DFT results

With r2SCAN+U, we obtain for LaCe2I2Br5 (space group I4/mmm) a bulk modulus B of 35 GPa.

Calculations on hexagonal NaYRh$_{6}$B$_{4}$ (space group P6/mmm) with r²SCAN yield a formation energy of -0.63 eV/atom.

Calculations on trigonal La$_{3}$Sb$_{2}$As (space group P-3m1) with r²SCAN yield a G of 36 GPa and a tensile modulus of 89 GPa.

With evGW0 from PBE, we obtain for orthorhombic BOF (space group Pca2$_{1}$) a minimum direct band gap (evGW0) of 13.53 eV.

With r²SCAN, we obtain for tetragonal Cs$_{2}$Rb$_{2}$KF$_{5}$ (space group P4$_{2}$/m) a formation energy of -2.86 eV/atom.

With GGA-PBE, we obtain for tetragonal ZrSiSb (space group P4/nmm) a G of 82 GPa and a tensile modulus of 195 GPa.

Calculations on triclinic NiAuF$_{6}$ (space group P-1) with r2SCAN+U yield an atomic volume of 14.0 Å³ per atom.

With r²SCAN, we obtain for monoclinic BaTiS$_{3}$ (space group P2$_{1}$) an atomic volume of 23.4 Å³ per atom. In the lab, BaTiS3 (P63/mmc) shows a volume of 22.92 Å³/atom (diffraction).